DFT results

## trigonal PrIrPtB (space group P3$_2$12)
DFT (PBE) results
atomic volume: 17 Å³ per atom

## triclinic Ca$_2$Ni$_5$O$_{12}$ (space group P$\bar{1}$)
r²SCAN+U results
atomic volume: 11 Å³ per atom

## 2H-AuAlO$_2$
DFT (PBE) results
atomic volume: 11 Å³ per atom

## orthorhombic SrLaScO$_4$ (space group Aem2), no spin
DFT (PBE) results
atomic volume: 15 Å³ per atom

## cubic Pr$_5$Ru$_3$Al$_2$ (space group I2$_1$3)
r2SCAN meta-GGA results
atomic volume: 24 Å³ per atom

## orthorhombic Na$_3$VO$_4$ (space group Pmn2$_1$), no spin
r²SCAN+U results
atomic volume: 15 Å³ per atom

## tetragonal Zn$_2$NBr (space group I$\bar{4}$2d)
r²SCAN+rVV10 results
atomic volume: 17 Å³ per atom

## tetragonal La$_2$Co$_2$GaSi (space group P4mm)
r2SCAN meta-GGA results
atomic volume: 21 Å³ per atom

## CsNbCl6 (space group Fm-3m)
DFT (PBE) results
atomic volume: 52 Å³ per atom

## orthorhombic BaCuSi$_2$O$_6$ (space group Cmcm)
r2SCAN meta-GGA results
atomic volume: 15 Å³ per atom
experiment: BaCuSi2O6 (I41/acd): volume = 13.86 Å³/atom (diffraction)

## orthorhombic NaV$_2$F$_7$ (space group Imma)
r²SCAN+U+rVV10 results
atomic volume: 14 Å³ per atom

## hexagonal YIr$_3$B$_2$ (space group P6/mmm)
DFT (PBE) results
atomic volume: 14 Å³ per atom
experiment: YIr3B2 (C2/m): volume = 13.18 Å³/atom (diffraction)